Computed values

Ni (nickel) (space group P6_3/mmc, hexagonal) (P63/mmc symmetry prior to optimization) was studied in PBEsol, where its theoretical band gap equals 0.00 eV. In experiments on Ni (Fm-3m), the band gap is 0 eV (a metal, no gap).
Ca2ZrTiO6 (space group P4/mmm, tetragonal) was studied in PBEsol (remark: doubtful), where its mh* (harmonic average over directions) equals 1.443 m0.
Within MEAM (force field), Fe2CoNi2 (space group I4mm, tetragonal) is found to have a frequency of the lowest Γ-point optical mode (negative values denote imaginary frequencies) of 115.2 cm-1.
Within RPBE, MnFeNi2 (space group P4/mmm, tetragonal) (under biaxial strain of -3% in the (001) plane, other dimensions fixed) is found to have a DOS within ~0.4 eV of EF of 0.953 states/eV per atom, a maximum local spin moment of 2.986 Bohr magnetons, an E_strained − E_unstrained of 22.99 meV atom⁻¹ and an average of the two in-plane principal stresses (tension taken as positive) of -11.12 GPa.
Within r²SCAN+rVV10, WTiS3Te (space group P3m1, trigonal) (remark: doubtful) is found to have a DOS spin polarization near EF of 60.18 %.
Within PBE, CuFeP (space group P-62m, hexagonal) (at p = 2 GPa) is found to have a lattice parameter along the a axis of 5.979 Å, a cell length c of 3.440 Å, a ρ of 7.032 g/cc, an average nearest-neighbor distance ⟨dNN⟩ of 2.296 Å, a smallest first-neighbour distance of phosphorus of 2.246 Å and a longest P–neighbour distance in the first coordination sphere of 2.514 Å.
SnMoSe4 (space group P-3m1, trigonal) was studied in LDA (remark: doubtful), where its DOS within ~0.2 eV of EF equals 0.296 states/eV per atom.
Al3GaSb4 (space group P-43m) (-2% biaxial strain in the (001) plane) was studied in PBE, where its mean atomic volume equals 29.7 Å³ per atom.
Within PBEsol, ordered Al0.5Ga1.5O3 (space group Cm, monoclinic) ((010) biaxial strain, ε = +2%) is found to have an electron band mass of 0.26 m0.
TiNbN2 (space group P-6m2, hexagonal) was studied in PBEsol, where its DOS within ~0.2 eV of EF equals 0.609 states/eV per atom, its mean carrier speed at the Fermi energy equals 2.445 10⁵ m/s, its Drude ħω_p (rms average over x, y and z) equals 3.484 eV, its Drude ħω_p (ab-plane component) equals 3.817 eV, its ħω_p,c equals 2.697 eV and its ⟨ρλ⟩ (orientational average) equals 12.16 10⁻¹⁶ Ω m². In the lab, Ti0.5Nb0.5N (alloy, Fm-3m) shows a plasma energy of 8.57 eV (film, ellipsometry) and a plasma energy of 8.67 eV (film, ellipsometry).
Within PET-MAD-S 1.6 (machine-learned potential), ordered Hf0.5Zr0.5N (space group P4/nmm, tetragonal) ((110) biaxial strain, ε = -2.4%) is found to have an E_strained − E_unstrained of 25.80 meV atom⁻¹ and an average of the two in-plane principal stresses (tension taken as positive) of -15.49 GPa.
Within PBEsol, alpha-NaBH4 (space group F-43m) is found to have a theoretical minimum direct band gap of 6.656 eV.